Relaxed structures from a DFT study of Pd on As's site in As2Te3 (C2/m)

They can include metastable forms and reference structures, such as a clean host or a free molecule. Learned potentials proposed many of the starting structures, and made any amorphous part.

A periodic cell (As39PdTe60, charge -3), relaxed in r2SCAN+rVV10:
100
Lattice="-14.6132 0 -0.0479 -6.4507 10.0542 -9.9761 -6.4507 -10.0542 -9.9761" pbc="T T T"
Te -14.764 0.016 -19.645
As -17.325 0.017 -18.571
Te -19.89 0.028 -17.102
Te -12.588 -2.059 -17.009
Te -12.55 2.031 -16.976
Te -16.36 2.012 -16.65
Te -16.401 -2.009 -16.643
Te -23.682 -0.072 -16.611
As -11.544 -4.173 -15.66
As -18.818 -1.994 -15.568
As -18.788 2.018 -15.591
As -11.394 -0.273 -15.32
As -11.361 3.818 -15.331
As -15.18 -4.093 -14.462
As -22.224 2.128 -14.495
As -15.031 -0.025 -14.382
As -15.027 4.03 -14.405
As -22.539 -1.861 -14.12
Te -10.59 -2.249 -13.479
Te -17.587 -4.047 -13.368
Te -17.496 0.018 -13.413
Te -10.066 1.971 -13.448
Te -17.46 4.031 -13.386
Te -10.191 6.072 -13.361
Te -10.217 -6.053 -13.333
Te -21.222 4.109 -12.954
Te -14.028 -6.025 -12.923
Te -21.311 -4.016 -12.866
Te -14.079 -2.044 -12.866
Te -21.155 0.236 -12.892
Te -13.925 1.994 -12.892
Te -13.976 6.044 -12.889
Pd -8.888 -0.814 -12.084
As -16.594 6.049 -11.453
As -9.321 -8.066 -11.416
As -16.625 -6.067 -11.359
As -16.656 -2.068 -11.448
As -16.574 2.003 -11.432
As -9.18 3.971 -11.352
As -9.298 8.055 -11.407
As -9.153 -4.112 -11.22
Te -11.489 -0.025 -10.546
Te -19.216 -2.01 -10.379
Te -19.106 2.013 -10.429
Te -11.758 3.983 -10.375
Te -19.133 6.047 -10.38
Te -11.849 -8.031 -10.319
Te -19.174 -6.077 -10.311
Te -11.804 -4.024 -10.298
Te -11.832 8.038 -10.313
Te -15.642 -8.039 -9.677
Te -15.682 -4.018 -9.701
Te -8.26 -2.063 -9.664
Te -15.634 -0.035 -9.712
Te -8.236 2.044 -9.689
Te -15.62 4.027 -9.708
Te -8.309 6.076 -9.682
Te -15.639 8.058 -9.681
Te -8.299 -6.091 -9.638
As -10.759 1.895 -8.781
As -10.799 -1.95 -8.713
As -18.188 -0.006 -8.675
As -18.308 -4.036 -8.565
As -18.162 4.03 -8.648
As -10.855 6.011 -8.589
As -18.178 8.028 -8.575
As -18.291 -8.068 -8.492
As -10.89 -6.001 -8.544
Te -6.221 3.956 -7.278
Te -13.476 -1.988 -7.163
Te -6.217 0.003 -7.186
Te -13.478 2.006 -7.203
Te -13.426 -6.001 -7.138
Te -13.455 6.044 -7.128
Te -6.151 -4.054 -7.038
Te -17.239 -6.013 -6.698
Te -9.922 -3.999 -6.659
Te -17.311 -1.993 -6.714
Te -9.904 -0.001 -6.682
Te -17.299 2.003 -6.719
Te -17.259 5.974 -6.732
Te -9.944 4.02 -6.61
As -12.381 0.032 -5.718
As -5.156 2.008 -5.705
As -12.396 3.992 -5.651
As -12.357 -3.944 -5.635
As -5.155 -2.031 -5.647
As -15.925 -3.951 -4.444
As -8.629 -1.994 -4.422
As -15.949 0.029 -4.449
As -8.662 1.996 -4.415
As -15.946 4.037 -4.398
Te -11.061 -2.008 -3.404
Te -3.768 0.026 -3.376
Te -11.092 1.994 -3.384
Te -14.851 -1.957 -2.929
Te -7.559 0.004 -2.896
Te -14.856 2.014 -2.929
As -10.161 0.034 -1.388
Te -12.706 0.002 -0.319

A periodic cell (As39PdTe60, charge -1), relaxed in r2SCAN+rVV10:
100
Lattice="-14.6132 0 -0.0479 -6.4507 10.0542 -9.9761 -6.4507 -10.0542 -9.9761" pbc="T T T"
Te -14.808 -0.015 -19.621
As -17.339 0.011 -18.548
Te -12.647 -2.031 -17.093
Te -19.947 0.005 -17.063
Te -12.6 1.992 -16.982
Te -23.725 -0.029 -16.672
Te -16.412 -2.025 -16.631
Te -16.41 1.996 -16.618
As -11.591 -4.033 -15.6
As -18.843 -2.028 -15.597
As -18.84 2.022 -15.578
As -11.525 -0.049 -15.531
As -11.414 3.875 -15.358
As -22.467 2.072 -14.583
As -22.364 -2.062 -14.467
As -15.099 -4.037 -14.355
As -15.07 4.029 -14.369
As -15.062 -0.01 -14.33
Te -10.273 2.005 -13.486
Te -17.501 4.024 -13.356
Te -10.259 6.068 -13.37
Te -10.209 -6.006 -13.312
Te -17.53 -4.014 -13.337
Te -17.517 0.001 -13.33
Te -10.115 -1.924 -13.247
Te -21.358 4.001 -12.977
Te -21.269 -4.036 -12.891
Te -21.587 0.018 -12.855
Te -14.002 6.035 -12.868
Te -14.02 -6.029 -12.839
Te -13.997 -2.009 -12.829
Te -13.984 1.992 -12.831
Pd -9.27 -0.062 -11.492
As -9.333 -8.027 -11.405
As -16.635 -6.015 -11.362
As -16.616 -2.034 -11.368
As -16.62 1.992 -11.404
As -9.328 4.024 -11.413
As -16.608 6.022 -11.418
As -9.323 8.051 -11.388
As -9.209 -4.025 -11.282
Te -19.182 -1.971 -10.351
Te -11.684 -0.015 -10.35
Te -19.165 2.035 -10.358
Te -19.16 6.032 -10.363
Te -11.857 -8.031 -10.298
Te -19.194 -6.037 -10.327
Te -11.796 -3.998 -10.296
Te -11.864 4.009 -10.324
Te -11.857 8.04 -10.299
Te -8.434 1.876 -9.846
Te -15.665 -8.044 -9.668
Te -15.656 -0.007 -9.654
Te -15.656 4.018 -9.673
Te -8.35 5.965 -9.703
Te -15.659 8.043 -9.681
Te -8.317 -6.072 -9.637
Te -15.677 -4.022 -9.648
Te -8.272 -2.092 -9.566
As -18.22 -8.05 -8.58
As -10.871 -6.019 -8.568
As -18.319 -4.003 -8.565
As -10.8 -2.006 -8.562
As -18.215 -0.002 -8.585
As -10.893 1.985 -8.622
As -18.202 4.003 -8.62
As -10.892 6.025 -8.578
As -18.216 8.031 -8.622
Te -13.467 -6.023 -7.134
Te -6.189 -4.01 -7.09
Te -13.475 -2 -7.126
Te -6.214 0.053 -7.119
Te -13.49 2.006 -7.109
Te -6.209 3.999 -7.112
Te -13.469 6.019 -7.124
Te -17.252 -6.018 -6.665
Te -17.333 -2.001 -6.686
Te -17.288 2.02 -6.661
Te -9.957 -4.021 -6.615
Te -9.932 0.014 -6.645
Te -9.931 4.026 -6.632
Te -17.304 6.032 -6.634
As -12.412 -4.001 -5.614
As -5.175 -2.049 -5.618
As -12.38 0.004 -5.628
As -5.122 2.011 -5.594
As -12.37 3.998 -5.613
As -15.97 -3.996 -4.438
As -8.648 -1.998 -4.404
As -15.96 0.001 -4.406
As -8.652 2.025 -4.379
As -15.932 4.01 -4.395
Te -11.079 -2.009 -3.376
Te -11.092 2.016 -3.376
Te -3.783 0.001 -3.343
Te -14.883 -2.008 -2.903
Te -7.576 0.002 -2.873
Te -14.87 1.997 -2.892
As -10.169 -0.002 -1.431
Te -12.72 0.001 -0.343

A periodic cell (As39PdTe60, charge +1), relaxed in r2SCAN+rVV10:
100
Lattice="-14.6132 0 -0.0479 -6.4507 10.0542 -9.9761 -6.4507 -10.0542 -9.9761" pbc="T T T"
Te -14.862 -0.012 -19.625
As -17.389 -0.017 -18.553
Te -12.7 -2.053 -17.148
Te -20.01 -0.011 -17.085
Te -12.661 1.927 -16.984
Te -23.755 -0.035 -16.695
Te -16.464 -2.021 -16.644
Te -16.476 1.986 -16.611
As -11.646 -4.035 -15.634
As -18.904 -2.034 -15.598
As -11.573 -0.123 -15.582
As -18.927 2.014 -15.603
As -11.493 3.749 -15.37
As -22.538 2.145 -14.659
As -22.391 -2.076 -14.486
As -15.114 -4.037 -14.387
As -15.103 -0.005 -14.373
As -15.136 4.031 -14.409
Te -10.362 2.007 -13.505
Te -17.56 -4.005 -13.371
Te -17.57 4.003 -13.354
Te -10.236 -5.972 -13.289
Te -17.555 0.002 -13.344
Te -10.323 6.089 -13.346
Te -10.127 -1.918 -13.218
Te -21.428 4.043 -13.025
Te -14.052 -6.023 -12.858
Te -21.298 -4.032 -12.927
Te -14.023 -2.005 -12.863
Te -21.623 0.05 -12.896
Te -14.027 2.003 -12.868
Te -14.061 6.034 -12.903
As -16.621 -1.999 -11.45
Pd -9.306 -0.027 -11.509
As -9.414 4.112 -11.461
As -16.641 6.033 -11.456
As -9.386 -8.091 -11.421
As -16.683 -6.024 -11.411
As -16.642 2.03 -11.429
As -9.381 8.048 -11.408
As -9.278 -4.108 -11.323
Te -19.235 -6.044 -10.389
Te -19.192 -1.935 -10.433
Te -19.189 2.047 -10.377
Te -19.195 6.014 -10.383
Te -11.905 -8.042 -10.316
Te -11.833 -4.012 -10.295
Te -11.702 -0.04 -10.335
Te -11.92 4.009 -10.334
Te -11.91 8.033 -10.316
Te -8.479 1.912 -9.843
Te -15.711 -8.041 -9.691
Te -15.674 0.004 -9.664
Te -15.678 4.035 -9.691
Te -8.406 5.979 -9.712
Te -15.692 8.042 -9.711
Te -8.37 -6.09 -9.622
Te -15.784 -4.011 -9.645
Te -8.284 -1.937 -9.594
As -18.394 -3.937 -8.722
As -18.208 4.022 -8.657
As -18.234 8.022 -8.663
As -18.24 -8.086 -8.622
As -10.92 -6.072 -8.573
As -18.187 0.04 -8.618
As -10.925 2.011 -8.613
As -10.941 6.031 -8.574
As -10.873 -2.023 -8.505
Te -6.589 -3.697 -7.525
Te -13.548 -6.039 -7.154
Te -13.526 -2.004 -7.151
Te -6.317 0.197 -7.236
Te -6.247 4.03 -7.164
Te -13.547 2.008 -7.114
Te -13.523 6.016 -7.14
Te -17.515 -2 -6.684
Te -17.324 2.029 -6.651
Te -17.331 -6.026 -6.63
Te -10.024 -4.047 -6.567
Te -10.006 0.022 -6.601
Te -9.97 4.03 -6.644
Te -17.333 6.046 -6.636
As -5.458 -1.936 -5.858
As -12.5 -4.024 -5.611
As -12.463 0.007 -5.606
As -5.182 2.059 -5.632
As -12.423 3.999 -5.621
As -16.04 -3.963 -4.464
As -8.716 -2.003 -4.44
As -16.024 0.003 -4.446
As -8.695 2.028 -4.407
As -15.964 4.008 -4.427
Te -11.149 -2.018 -3.381
Te -11.144 2.02 -3.393
Te -3.848 -0.002 -3.347
Te -14.933 -1.994 -2.932
Te -7.628 0.005 -2.902
Te -14.923 1.978 -2.931
As -10.203 -0.005 -1.47
Te -12.756 -0.011 -0.377

A periodic cell (As39PdTe60, charge -3), relaxed in r2SCAN+rVV10:
100
Lattice="-14.6132 0 -0.0479 -6.4507 10.0542 -9.9761 -6.4507 -10.0542 -9.9761" pbc="T T T"
Te -14.755 0.008 -19.663
As -17.314 -0.013 -18.583
Te -19.869 0.003 -17.114
Te -12.569 -2.065 -16.991
Te -12.537 1.99 -16.962
Te -16.382 -2.027 -16.665
Te -16.336 2.002 -16.659
Te -23.656 -0.057 -16.629
As -11.51 -4.136 -15.595
As -18.799 -2.009 -15.575
As -18.753 1.984 -15.572
As -11.368 -0.246 -15.337
As -11.357 3.783 -15.316
As -15.145 -4.077 -14.453
As -22.218 2.158 -14.523
As -15.084 4.065 -14.483
As -14.957 -0.016 -14.39
As -22.441 -1.91 -14.215
Te -17.441 -0.004 -13.464
Te -10.224 -6.065 -13.35
Te -17.558 -4.029 -13.361
Te -10.429 -2.139 -13.405
Te -10.049 1.937 -13.422
Te -17.493 4.008 -13.389
Te -10.221 6.08 -13.366
Te -20.921 0.285 -13.063
Te -21.246 4.137 -12.969
Te -14.013 -6.031 -12.925
Te -21.315 -4.047 -12.871
Te -14.01 -2.05 -12.873
Te -13.926 2.023 -12.922
Te -13.995 6.053 -12.937
Pd -8.511 -0.732 -12.158
As -16.607 6.057 -11.464
As -9.325 -8.058 -11.411
As -16.634 -2.063 -11.419
As -16.579 2.011 -11.439
As -9.225 3.961 -11.387
As -9.298 8.054 -11.413
As -16.638 -6.044 -11.349
As -9.222 -4.107 -11.249
Te -19.192 -2.007 -10.391
Te -19.12 2.027 -10.423
Te -11.788 3.981 -10.393
Te -19.128 6.042 -10.371
Te -11.842 -8.032 -10.31
Te -19.174 -6.063 -10.297
Te -11.827 -4.038 -10.302
Te -11.966 -0.008 -10.344
Te -11.832 8.029 -10.314
Te -8.358 1.882 -9.856
Te -15.638 -8.04 -9.673
Te -15.68 -4.016 -9.67
Te -8.365 -1.993 -9.732
Te -15.655 -0.022 -9.672
Te -15.618 4.017 -9.727
Te -8.311 6.041 -9.684
Te -15.633 8.047 -9.699
Te -8.31 -6.066 -9.637
As -10.835 1.874 -8.78
As -10.893 -1.9 -8.75
As -18.197 -0.014 -8.673
As -18.153 4.012 -8.64
As -10.831 5.993 -8.581
As -18.159 8.014 -8.579
As -18.263 -8.087 -8.496
As -10.876 -6.01 -8.512
As -18.314 -4.042 -8.545
Te -6.25 0.006 -7.164
Te -6.202 3.972 -7.234
Te -13.414 -6.02 -7.09
Te -13.522 -2.022 -7.062
Te -13.502 2.022 -7.146
Te -13.454 6.02 -7.114
Te -6.166 -4.051 -7.032
Te -17.239 -6.006 -6.685
Te -17.328 -1.98 -6.685
Te -9.953 0 -6.68
Te -17.307 1.996 -6.691
Te -17.242 5.98 -6.722
Te -9.915 -4.001 -6.613
Te -9.931 4.002 -6.618
As -12.408 0.023 -5.667
As -5.172 1.996 -5.683
As -12.348 -3.975 -5.56
As -5.182 -2.021 -5.629
As -12.391 3.992 -5.628
As -15.955 -3.93 -4.466
As -15.964 0.033 -4.459
As -8.644 -1.972 -4.439
As -8.668 2.011 -4.428
As -15.94 4.028 -4.415
Te -11.082 -1.997 -3.405
Te -3.775 0.019 -3.354
Te -11.096 2.005 -3.376
Te -14.859 -1.96 -2.939
Te -7.559 0.015 -2.901
Te -14.85 2.01 -2.937
As -10.17 0.059 -1.404
Te -12.707 0.007 -0.321

A periodic cell (As19PdTe30, charge +1), relaxed in r2SCAN+rVV10 with forces of up to 0.19 eV/Å left:
50
Lattice="-0.8559 0 9.9521 7.3066 -10.0542 0.0239 7.3066 10.0542 0.0239" pbc="T T T"
Te 5.344 -1.894 0.287
Te 5.345 1.898 0.287
Te 5.399 -6.009 0.373
Te 12.743 0.001 0.401
Te 5.403 6.008 0.367
As 10.17 -3.982 1.388
As 2.842 -2.003 1.445
As 2.847 2.008 1.448
As 10.165 3.985 1.388
As 10.252 0.002 1.467
Te 7.432 -4.009 2.711
Te 7.467 -0.001 2.724
Te 7.427 4.008 2.71
Te 7.449 -8.012 2.759
Te 7.447 8.016 2.758
Te 3.681 -4.019 3.408
Te 3.601 -0.002 3.407
Te 3.685 4.017 3.415
Te 10.935 -2.035 3.469
Te 10.932 2.036 3.468
As 8.427 -2.021 4.206
As 1.115 0 4.203
As 8.424 2.019 4.204
As 8.502 -6.064 4.269
As 8.499 6.062 4.263
As 5.16 -2.125 5.569
As 5.159 2.122 5.565
As 5.295 -6.04 5.777
As 12.6 0.003 5.773
As 5.294 6.043 5.775
Te 10.12 -4.021 6.646
Te 10.122 4.022 6.647
Te 2.757 -1.927 6.656
Te 10.156 0.002 6.66
Te 2.755 1.924 6.657
Te 6.27 -3.968 7.194
Te 5.903 -0.001 7.154
Te 6.268 3.968 7.189
Te 6.303 8.047 7.249
Te 6.303 -8.044 7.251
Pd 3.562 0 8.447
As 3.596 -4.069 8.574
As 10.935 -1.998 8.578
As 10.935 2 8.578
As 3.596 4.07 8.571
Te 8.373 -6.017 9.633
Te 8.421 -1.971 9.642
Te 1.163 0.003 9.626
Te 8.418 1.966 9.638
Te 8.369 6.015 9.627

A periodic cell (As19PdTe30, charge +1), relaxed in r2SCAN+rVV10:
50
Lattice="-0.8559 0 9.9521 7.3066 -10.0542 0.0239 7.3066 10.0542 0.0239" pbc="T T T"
Te 5.324 -1.906 0.239
Te 5.443 1.921 0.338
Te 5.344 -6.028 0.388
Te 5.443 6.064 0.402
Te 12.734 -0.002 0.486
As 10.207 -3.941 1.41
As 10.061 3.902 1.38
As 2.868 -1.976 1.459
As 10.208 -0.022 1.466
As 2.904 2.079 1.456
Te 7.355 -0.088 2.589
Te 7.31 3.915 2.618
Te 7.423 -4.046 2.665
Te 7.513 -8.001 2.771
Te 7.531 8.048 2.935
Te 3.792 -4.043 3.423
Te 3.702 0.017 3.401
Te 3.704 4.052 3.442
Te 10.856 -2.026 3.508
Te 10.774 1.992 3.492
As 8.227 1.939 4.125
As 8.321 -2.023 4.167
As 8.512 -6.043 4.288
As 1.219 0.071 4.277
As 8.681 6.185 4.453
As 4.995 -2.186 5.418
As 5.139 2.108 5.592
As 5.291 -6.092 5.77
As 5.406 6.058 5.814
As 12.745 0.009 5.865
Te 2.567 -2.022 6.552
Te 10.253 -0.012 6.633
Te 10.214 -4.011 6.662
Te 2.725 1.95 6.717
Te 10.109 3.946 6.664
Te 6.194 -3.98 7.091
Te 5.81 -0.048 7.078
Te 6.317 3.974 7.207
Te 6.344 -8.021 7.356
Te 6.379 8.047 7.369
Pd 3.554 -0.005 8.443
As 3.525 -4.146 8.582
As 10.964 -1.97 8.593
As 10.968 1.967 8.618
As 3.651 4.124 8.607
Te 8.426 -5.994 9.642
Te 8.432 -1.999 9.604
Te 8.411 1.935 9.611
Te 1.194 0.02 9.697
Te 8.326 6.005 9.667

A periodic cell (As39PdTe60, charge +1), relaxed in r2SCAN+rVV10:
100
Lattice="-14.6132 0 -0.0479 -6.4507 10.0542 -9.9761 -6.4507 -10.0542 -9.9761" pbc="T T T"
Te -14.881 -0.017 -19.628
As -17.408 -0.012 -18.567
Te -12.71 -2.02 -17.106
Te -20.034 -0.011 -17.082
Te -12.728 2 -17.127
Te -23.801 0 -16.682
Te -16.49 -2.026 -16.632
Te -16.492 2.003 -16.634
As -11.657 -4.037 -15.597
As -18.935 -2.039 -15.606
As -11.626 -0.003 -15.598
As -18.934 2.022 -15.608
As -11.691 4.027 -15.641
As -22.493 -2.11 -14.564
As -22.451 2.068 -14.521
As -15.157 -4.04 -14.399
As -15.173 -0.012 -14.385
As -15.161 4.017 -14.404
Te -17.596 -4.026 -13.365
Te -17.596 4.004 -13.365
Te -10.301 -6.035 -13.34
Te -10.234 -1.925 -13.305
Te -17.61 -0.01 -13.332
Te -10.213 1.909 -13.307
Te -10.289 5.997 -13.336
Te -21.388 -4.026 -12.961
Te -14.075 -6.043 -12.884
Te -14.078 -2.013 -12.875
Te -21.605 -0.002 -12.875
Te -14.076 1.987 -12.88
Te -21.371 4.005 -12.93
Te -14.072 6.015 -12.89
Pd -9.37 -0.013 -11.555
As -9.386 -8.062 -11.404
As -16.677 -6.039 -11.438
As -9.361 -4.049 -11.397
As -16.658 -2.022 -11.432
As -16.647 1.997 -11.432
As -9.362 4.018 -11.389
As -16.674 6.016 -11.429
As -9.39 8.007 -11.402
Te -19.221 -6.025 -10.373
Te -11.802 -0.012 -10.366
Te -19.21 5.999 -10.351
Te -11.917 -8.05 -10.325
Te -11.907 -4.017 -10.334
Te -19.214 -1.999 -10.337
Te -19.206 1.994 -10.325
Te -11.905 3.99 -10.333
Te -11.917 8.012 -10.321
Te -8.474 -1.9 -9.783
Te -8.47 1.868 -9.775
Te -15.719 -8.047 -9.696
Te -8.403 -6.015 -9.664
Te -15.706 -4.03 -9.693
Te -15.679 -0.012 -9.686
Te -15.698 4.011 -9.693
Te -8.402 5.99 -9.654
Te -15.712 8.033 -9.693
As -18.247 -4.003 -8.65
As -18.242 3.97 -8.651
As -18.262 -8.048 -8.643
As -10.948 -6.039 -8.593
As -10.961 -2.015 -8.589
As -18.201 -0.016 -8.581
As -10.955 1.99 -8.585
As -10.947 6.016 -8.581
As -18.253 8.049 -8.628
Te -6.274 -3.992 -7.165
Te -13.553 -6.028 -7.15
Te -13.558 -2.015 -7.13
Te -6.239 -0.002 -7.108
Te -13.553 1.991 -7.127
Te -6.251 3.983 -7.118
Te -13.553 6.008 -7.146
Te -10.006 -4.033 -6.653
Te -17.335 -2.033 -6.664
Te -10.004 4.007 -6.65
Te -17.378 -6.052 -6.633
Te -10.02 -0.014 -6.638
Te -17.317 1.999 -6.648
Te -17.34 6.042 -6.594
As -12.458 -4.02 -5.633
As -5.179 -2.023 -5.615
As -12.461 -0.015 -5.61
As -5.15 2 -5.584
As -12.457 3.996 -5.629
As -15.998 -4.023 -4.425
As -8.711 -2.026 -4.425
As -15.995 -0.023 -4.416
As -8.711 1.996 -4.424
As -16.016 3.981 -4.443
Te -11.149 -2.03 -3.391
Te -11.152 2.002 -3.392
Te -3.831 -0.023 -3.349
Te -14.923 -2.034 -2.902
Te -7.628 -0.014 -2.906
Te -14.93 1.989 -2.911
As -10.213 -0.016 -1.46
Te -12.766 -0.022 -0.375

A periodic cell (As19PdTe30, charge +1), relaxed in r2SCAN+rVV10 with forces of up to 0.12 eV/Å left:
50
Lattice="-0.8559 0 9.9521 7.3066 -10.0542 0.0239 7.3066 10.0542 0.0239" pbc="T T T"
Te 5.25 -1.895 0.195
Te 5.256 -6.012 0.387
Te 5.475 1.965 0.394
Te 5.416 6.103 0.4
Te 12.701 -0.002 0.486
As 9.965 3.892 1.346
As 10.182 -3.926 1.404
As 2.824 -1.944 1.442
As 10.171 -0.018 1.448
As 2.883 2.111 1.459
Te 7.101 3.75 2.407
Te 7.293 -0.17 2.547
Te 7.384 -4.05 2.642
Te 7.471 -7.979 2.711
Te 7.496 8.076 2.976
Te 3.773 -4.032 3.391
Te 3.668 0.025 3.388
Te 10.818 -2.018 3.508
Te 10.655 1.991 3.469
Te 3.635 4.067 3.458
As 8.088 1.894 4.034
As 8.28 -2.045 4.163
As 8.435 -6.031 4.268
As 1.178 0.124 4.252
As 8.724 6.299 4.546
As 4.945 -2.185 5.37
As 5.098 2.109 5.581
As 5.242 -6.1 5.762
As 5.382 6.062 5.784
As 12.749 0.021 5.86
Te 2.476 -2.055 6.449
Te 10.245 0.001 6.601
Te 10.05 3.927 6.642
Te 10.199 -4.014 6.662
Te 2.704 1.958 6.731
Te 6.129 -3.975 7.061
Te 5.755 -0.048 7.058
Te 6.292 3.985 7.176
Te 6.321 -8.01 7.362
Te 6.362 8.048 7.357
Pd 3.526 0.027 8.444
As 3.445 -4.156 8.55
As 10.924 -1.946 8.569
As 10.944 1.971 8.611
As 3.639 4.163 8.6
Te 8.41 -5.982 9.637
Te 8.401 -2.003 9.575
Te 8.386 1.907 9.569
Te 8.256 6.017 9.647
Te 1.186 0.046 9.682

A periodic cell (As39PdTe60, charge +1), relaxed in r2SCAN+rVV10:
100
Lattice="-14.6132 0 -0.0479 -6.4507 10.0542 -9.9761 -6.4507 -10.0542 -9.9761" pbc="T T T"
Te -14.864 0.011 -19.625
As -17.396 0.03 -18.559
Te -12.701 2.058 -17.153
Te -20.008 0.015 -17.096
Te -12.655 -1.925 -16.983
Te -23.759 0.043 -16.708
Te -16.476 2.019 -16.658
Te -16.481 -1.983 -16.621
As -18.923 -1.994 -15.608
As -11.572 0.134 -15.594
As -18.911 2.045 -15.611
As -11.653 4.038 -15.642
As -11.491 -3.742 -15.364
As -22.546 -2.177 -14.682
As -22.388 2.067 -14.481
As -15.144 -4.041 -14.398
As -15.104 -0.005 -14.355
As -15.131 4.023 -14.382
Te -10.355 -2.01 -13.515
Te -17.57 4.003 -13.369
Te -10.328 -6.089 -13.336
Te -17.572 -3.996 -13.347
Te -17.557 0.001 -13.337
Te -10.234 5.98 -13.286
Te -10.137 1.924 -13.238
Te -21.44 -4.064 -13.037
Te -14.07 -6.045 -12.896
Te -14.03 -2.01 -12.861
Te -21.623 -0.039 -12.898
Te -14.038 2.001 -12.852
Te -21.3 4.03 -12.919
Te -14.07 6.013 -12.863
As -16.651 -6.045 -11.454
As -9.415 -4.122 -11.459
Pd -9.303 0.046 -11.516
As -9.395 -8.066 -11.401
As -16.657 -2.04 -11.426
As -16.629 1.982 -11.443
As -16.697 6.01 -11.406
As -9.401 8.066 -11.412
As -9.296 4.114 -11.326
Te -19.208 -6.017 -10.389
Te -19.202 -2.055 -10.381
Te -19.207 1.937 -10.435
Te -19.247 6.046 -10.386
Te -11.92 -8.037 -10.315
Te -11.923 -4.002 -10.331
Te -11.694 0.049 -10.332
Te -11.839 4.012 -10.29
Te -11.916 8.035 -10.313
Te -8.479 -1.892 -9.856
Te -15.697 -8.043 -9.718
Te -8.413 -5.983 -9.714
Te -15.687 -4.033 -9.688
Te -15.687 0 -9.657
Te -15.714 8.035 -9.699
Te -8.297 1.941 -9.596
Te -15.8 4.013 -9.646
Te -8.378 6.093 -9.628
As -18.242 -8.007 -8.674
As -18.411 3.931 -8.732
As -10.947 -6.018 -8.582
As -18.215 -4.012 -8.65
As -10.927 -1.991 -8.615
As -18.206 -0.037 -8.62
As -10.926 6.083 -8.566
As -18.246 8.094 -8.622
As -10.876 2.039 -8.5
Te -6.605 3.707 -7.535
Te -6.268 -4.023 -7.171
Te -6.329 -0.199 -7.233
Te -13.528 -6.011 -7.142
Te -13.547 -1.998 -7.124
Te -13.523 2.017 -7.147
Te -13.546 6.056 -7.144
Te -17.348 -6.042 -6.653
Te -17.343 -2.029 -6.668
Te -17.537 1.995 -6.694
Te -9.985 -4.037 -6.648
Te -10.017 -0.02 -6.606
Te -10.032 4.056 -6.562
Te -17.333 6.024 -6.629
As -5.475 1.948 -5.873
As -12.429 -3.99 -5.629
As -5.193 -2.05 -5.641
As -12.467 0.002 -5.612
As -12.502 4.035 -5.608
As -16.051 3.934 -4.453
As -15.959 -4.026 -4.415
As -8.711 -2.045 -4.408
As -16.024 -0.023 -4.436
As -8.713 1.99 -4.423
Te -11.152 -2.02 -3.394
Te -11.148 2.02 -3.376
Te -3.851 -0.001 -3.346
Te -14.934 -1.99 -2.92
Te -7.635 -0.02 -2.9
Te -14.945 1.97 -2.919
As -10.208 -0.014 -1.467
Te -12.763 0.005 -0.371

A periodic cell (As39PdTe60, charge -3), relaxed in r2SCAN+rVV10:
100
Lattice="-14.6132 0 -0.0479 -6.4507 10.0542 -9.9761 -6.4507 -10.0542 -9.9761" pbc="T T T"
Te -14.786 -0.005 -19.652
As -17.349 0.024 -18.569
Te -19.9 0.017 -17.089
Te -12.571 -2.021 -16.975
Te -12.596 2.092 -16.998
Te -16.414 2.027 -16.663
Te -16.378 -2.001 -16.647
Te -23.705 0.067 -16.619
As -11.517 4.191 -15.652
As -18.787 -1.958 -15.555
As -18.821 2.041 -15.574
As -11.365 -3.797 -15.323
As -11.405 0.309 -15.315
As -22.227 -2.144 -14.481
As -15.06 -4.06 -14.443
As -15.039 0.002 -14.397
As -15.17 4.072 -14.438
As -22.507 1.856 -14.085
Te -17.52 -0.006 -13.456
Te -10.581 2.239 -13.481
Te -10.216 -6.071 -13.371
Te -17.485 -4.027 -13.398
Te -10.072 -1.971 -13.449
Te -17.577 4.056 -13.364
Te -10.21 6.044 -13.329
Te -13.994 -6.061 -12.91
Te -21.246 -4.133 -12.95
Te -13.952 -2.011 -12.912
Te -21.158 -0.261 -12.873
Te -14.078 2.029 -12.864
Te -21.293 4.009 -12.855
Te -14.017 6.009 -12.906
Pd -8.895 0.828 -12.056
As -16.62 -6.089 -11.464
As -9.307 -8.069 -11.405
As -9.199 -3.985 -11.367
As -16.587 -2.024 -11.44
As -16.654 2.068 -11.447
As -9.338 8.047 -11.404
As -16.635 6.051 -11.342
As -9.137 4.105 -11.181
Te -11.471 0.048 -10.555
Te -19.148 -6.051 -10.389
Te -11.778 -3.975 -10.389
Te -19.125 -2.022 -10.42
Te -19.212 2.003 -10.372
Te -11.848 -8.03 -10.322
Te -11.793 4.023 -10.295
Te -19.181 6.063 -10.308
Te -11.866 8.028 -10.312
Te -15.654 -8.057 -9.68
Te -8.325 -6.075 -9.686
Te -15.632 -4.024 -9.739
Te -8.25 -2.065 -9.685
Te -15.639 0.027 -9.724
Te -15.685 4.009 -9.688
Te -15.641 8.036 -9.666
Te -8.245 2.062 -9.649
Te -8.313 6.106 -9.606
As -10.763 -1.889 -8.782
As -18.164 -4.015 -8.656
As -18.196 0.033 -8.676
As -10.797 1.953 -8.707
As -18.188 -8.009 -8.58
As -10.865 -5.981 -8.596
As -18.321 4.062 -8.552
As -10.918 6.027 -8.533
As -18.307 8.095 -8.482
Te -6.217 -3.951 -7.267
Te -13.476 -6.012 -7.152
Te -13.494 -1.986 -7.227
Te -6.215 -0.001 -7.179
Te -13.47 2.004 -7.16
Te -13.427 6.02 -7.114
Te -6.155 4.062 -7.031
Te -17.24 -5.988 -6.749
Te -17.294 -2.019 -6.723
Te -9.915 -0.013 -6.686
Te -17.307 1.987 -6.715
Te -17.244 6.014 -6.701
Te -9.973 -4.002 -6.629
Te -9.918 4.007 -6.644
As -12.437 -3.964 -5.68
As -5.147 -1.994 -5.701
As -12.395 -0.018 -5.727
As -5.146 2.043 -5.638
As -12.35 3.969 -5.616
As -15.975 -0.052 -4.454
As -15.954 3.932 -4.459
As -15.945 -4.06 -4.398
As -8.66 -2.02 -4.397
As -8.638 1.961 -4.425
Te -11.093 -2.009 -3.376
Te -3.79 -0.032 -3.372
Te -11.074 1.987 -3.407
Te -14.866 -2.033 -2.933
Te -7.559 -0.024 -2.884
Te -14.872 1.946 -2.939
As -10.178 -0.076 -1.383
Te -12.725 -0.007 -0.321
